Computed values

rev-vdW-DF2 predicts that the BaPtIn3 (100) surface (I4mm) (slab thickness = 9.5 Å) has a work function of 3.76 eV. DFT-PBEsol gives the (010) surface of Mg3S2Se (Cc) (18.3 Å film) a calculated bandgap of 2.91 eV. DFT (r2SCAN) predicts that CoNiCu (P4mm) has a unit cell dimension a of 2.449 Å and a c-axis lattice parameter of 10.95 Å. r2SCAN+D3(BJ) gives the point defect Si_As in Ga4P2AsSb (P2221) (1 of 4 replaced) a substitution energy E_sub of 1.55 eV. DFT-PBEsol gives La3AuAg3 (Imm2) a ΘD (elastic) of 161.7 K. PBEsol+DMFT gives the point defect Ag_Rh in ScHfRhZn (F-43m) (1 of 8 replaced) a long-time d-shell moment in the paramagnet (maximum over sites) of 0.077 μB and a largest instantaneous d-electron local moment of 1.226 μB. SOGGA11-X gives rocksalt lead selenide a calculated largest eigenvalue gap in the neighborhood of the Fermi level of 2.240 eV and a calculated E_LUMO − E_HOMO of 2.240 eV. In experiments on it, the band gap is 0.27 eV (halite). DFT (r2SCAN) predicts that the ordered In0.5Al0.5N (010) surface (Pna21) (slab thickness = 10.0 Å) has a valence band maximum below the vacuum level of 5.69 eV. DFT-PBEsol gives the Ti4Ni2P3 (010) surface (Amm2) (slab thickness = 10.7 Å) a density of states N(E) averaged over approximately EF ± 0.2 eV of 0.688 states/eV per atom. hybrid DFT (HSE06) gives a (010)-oriented surface of durangite (NaAlAsO4F) (slab thickness = 8.5 Å) a specific surface energy of 2.44 J/m2. SOGGA predicts that rubidium manganese bromide (P63/mmc) (remark: not the ground state) has a mean atomic volume of 29.9 Å³/atom. As measured, it has a volume of 31.55 Å³/atom (diffraction). r2SCAN+SOC predicts that Zr substituting for Nb (next to 4 Nb and 8 Pt) in Nb4RhPt3 (P4/mmm) (1 in 16) has a density of states N(E) averaged over approximately EF ± 0.4 eV of 0.659 states/eV per atom. DFT-PBEsol gives RbO2F2 (C2/m) a ΔEf of -1.09 eV atom⁻¹. DFT-PBEsol predicts that the MgPb2S3 (001) surface (Immm) (slab thickness = 12.2 Å) has a conduction band minimum below the vacuum level of 3.45 eV. GAM gives the Ca3PdCu (010) surface (P21/m) (slab thickness = 4.2 Å) a density of states N(E) averaged over approximately EF ± 0.2 eV of 0.660 states/eV per atom. MS1 gives Ru substituting for Hf in HfGeO4 (I41/a) (1 in 4) (remark: doubtful) a calculated largest eigenvalue gap in the neighborhood of the Fermi level of 0.851 eV.